Simulation summary

Q: What does r2SCAN meta-GGA give for FeCoGaGe (space group F-43m)?
A: The maximum local magnetic moment is 1.73 Bohr magnetons, the J<sub>s</sub> is 0.00 T, the magnitude of the spin polarisation P at the Fermi energy is 0.00 % and the energy of the lowest non-ferromagnetic order relative to the ferromagnetic state is -186 meV per magnetic atom.

Q: What does r2SCAN+rVV10 give for GeS (space group R-3)?
A: The V/N is 24 Å³ per atom.
In experiments on GeS (Pnma), the volume is 20.48 Å³/atom (diffraction).

Q: What does r2SCAN meta-GGA give for the (010) surface of WNiPt (space group Ama2) (no spin)?
A: The electron work function is 5.2 eV.

Q: What does r2SCAN meta-GGA give for Sc<sub>2</sub>Pd<sub>6</sub>Be (space group Fm-3m)?
A: The bulk modulus is 157 GPa.